DFT results

minium (lead tetroxide)
functional: revPBE
cell volume per atom: 20.6 Å^3/atom
observed: volume = 18.20 Å³/atom (293 K, diffraction)